{"compound": "Ti2CoCu", "space_group": "P4/mmm", "method": "PBEsol", "remark": "doubtful", "net magnetic moment μ [μ_B/atom]": 0.1}
{"compound": "Fe6CoPt", "space_group": "#38", "method": "PBEsol", "enthalpy of formation [eV/atom]": 0.0}
{"compound": "CrCo2", "space_group": "#139", "method": "PBEsol", "density of states N(E) averaged over approximately EF ± 0.2 eV [states/eV per atom]": 1.442, "mean Fermi velocity ⟨vF⟩ [10⁵ m/s]": 2.686}
{"compound": "MgLa2BiO6", "space_group": "R-3", "method": "PET-MAD-S 1.6 (machine-learned potential)", "mean atomic volume [Å^3/atom]": 14}
{"compound": "cubic PdSe2", "system": "-1.5% biaxial strain in the (110) plane", "method": "TPSS", "density of states N(E) averaged over approximately EF ± 0.4 eV [states/eV per atom]": 0.575}
{"compound": "GeBiSbSe4", "system": "sheet, -1.2% biaxial strain in its plane", "method": "HSE06", "remark": "doubtful", "ionization potential [eV]": 5.7}
{"compound": "KLaZr2O6", "space_group": "#25", "method": "PBE", "remark": "doubtful", "electron band mass [m₀]": 0.73}
{"compound": "AuInTe2", "space_group": "P3m1", "method": "PBE", "density of states N(E) averaged over approximately EF ± 0.2 eV [states/eV per atom]": 0.227}
{"compound": "HfZrVSe6", "system": "2D form, +1% biaxial strain in its plane", "method": "PET-OMat-S (machine-learned potential)", "E(ε) − E(0) [meV atom⁻¹]": 1.013, "avg. in-plane σ2D (tension > 0) [N/m]": 0.955}
{"compound": "Na4FeO3", "space_group": "#9", "system": "-1% uniaxial strain along [001]", "method": "r2SCAN", "remark": "doubtful", "directional harmonic mean hole mass ⟨1/mh*⟩⁻¹ [m₀]": 2.845}
{"compound": "LaBi2RuO6", "space_group": "#146", "method": "PET-OMat-S (machine-learned potential)", "wavenumber of the lowest-lying optical phonon at the Brillouin zone centre (negative if imaginary) [cm⁻¹]": 68.05}
{"compound": "IrCu3N", "space_group": "#221", "method": "SevenNet-0 (machine-learned potential)", "wavenumber of the lowest-lying optical phonon at the Brillouin zone centre (negative if imaginary) [cm⁻¹]": 84.76}
{"compound": "MgGeNSb", "space_group": "P3m1", "method": "MACE-MPA-0 (machine-learned potential)", "elastic modulus C44 [GPa]": 17.85, "Poisson's ratio (Voigt–Reuss–Hill average)": 0.287}
{"compound": "WC-type VN", "space_group": "#187", "method": "PET-MAD-S 1.6 (machine-learned potential)", "Hill shear modulus [GPa]": 259.6, "Hill-averaged Young's modulus [GPa]": 603.8, "elastic modulus C11 [GPa]": 623.9, "elastic modulus C12 [GPa]": 140.6, "elastic modulus C13 [GPa]": 84.30, "elastic modulus C33 [GPa]": 830.4, "observed": "VN (NaCl type, Fm-3m): shear modulus 142 GPa; VN (cubic, Fm-3m): Young's modulus 380 GPa (298 K)"}
{"compound": "GaS", "space_group": "R-3m", "system": "-1.2% biaxial strain in the (0001) plane", "method": "PBE+D3(BJ)", "mean atomic volume [Å^3/atom]": 21, "observed": "unstrained GaS (P63/mmc): volume 21.57 Å³/atom (diffraction)"}
{"compound": "TaMoCo4Ni2", "space_group": "Amm2", "system": "+1.6% biaxial strain in the (010) plane", "method": "EAM (force field)", "E(ε) − E(0) [meV atom⁻¹]": 3.477, "average of the two in-plane principal stresses (tension taken as positive) [GPa]": 2.420}
{"compound": "dolomite-type MgCdC2O6", "space_group": "#148", "method": "GLLB-SC", "electron band mass [m₀]": 0.87}
{"compound": "Mg3ZnSe4", "space_group": "Cm", "method": "PBE", "static relative permittivity": 8}
{"compound": "SbGa5As6", "space_group": "#157", "method": "PBEsol", "density [g/cm3]": 5.253, "mean nearest-neighbor separation [Å]": 2.470, "unit-cell edge length a [Å]": 7.139, "length of lattice vector c [Å]": 6.588, "⟨d⟩ from the Sb site to its 4 NNs [Å]": 2.784}
{"compound": "Cu2ScGaO4", "space_group": "#164", "method": "rSCAN", "remark": "doubtful", "directional harmonic mean hole mass ⟨1/mh*⟩⁻¹ [m₀]": 1.296}
{"compound": "BaAl2SnO6", "space_group": "R32", "method": "PBEsol", "electron band mass [m₀]": 0.19}
{"compound": "ordered HfS1.75Se0.25", "space_group": "#156", "system": "-1.5% biaxial strain in the (0001) plane", "method": "HSE06@PBE", "computed minimum vertical band gap [eV]": 1.629}
{"compound": "CsRbW4O12", "space_group": "F-43m", "method": "LAK", "density of states N(E) averaged over approximately EF ± 0.4 eV [states/eV per atom]": 0.499}
{"compound": "ordered Hf0.25Ti0.75N", "space_group": "#123", "system": "+1% biaxial strain in the (001) plane", "method": "PBE", "mean atomic volume [Å^3/atom]": 10}
{"compound": "antifluorite K2Se", "space_group": "Fm-3m", "system": "+3% biaxial strain in the (001) plane", "method": "GW (G₀W₀@PBE)", "computed minimum vertical band gap [eV]": 3.782}
{"compound": "HfZrFe2Si2", "space_group": "P-62m", "system": "on the lattice of HfZrRe2Si2", "method": "PBE", "density of states N(E) averaged over approximately EF ± 0.4 eV [states/eV per atom]": 0.673, "spin polarization P close to the Fermi level [%]": 10.55, "maximum site-projected spin moment [Bohr magnetons]": 1.210}
{"compound": "IrPt3Si4", "space_group": "#6", "system": "+2.4% biaxial strain in the (010) plane", "method": "PBE", "mean atomic volume [Å^3/atom]": 15}
{"compound": "Zr2HfCN2", "space_group": "#139", "method": "PBEsol", "wavenumber of the lowest-lying optical phonon at the Brillouin zone centre (negative if imaginary) [cm⁻¹]": 159.7}
{"compound": "WSO6", "space_group": "#90", "method": "PET-MAD-S 1.6 (machine-learned potential)", "wavenumber of the lowest-lying optical phonon at the Brillouin zone centre (negative if imaginary) [cm⁻¹]": -581.6}
{"compound": "PdAuAg6", "space_group": "P4/mmm", "system": "-2% uniaxial strain along [001]", "method": "MS2", "density of states N(E) averaged over approximately EF ± 0.2 eV [states/eV per atom]": 0.235}
{"compound": "CuGeO2", "space_group": "#129", "system": "on the lattice of SnGeO2", "method": "rev-vdW-DF2", "density of states N(E) averaged over approximately EF ± 0.2 eV [states/eV per atom]": 0.253}
{"compound": "V2WMoS8", "space_group": "#187", "system": "+1.5% biaxial strain in the (0001) plane", "method": "r2SCAN", "net magnetic moment μ [μ_B/atom]": 0.2}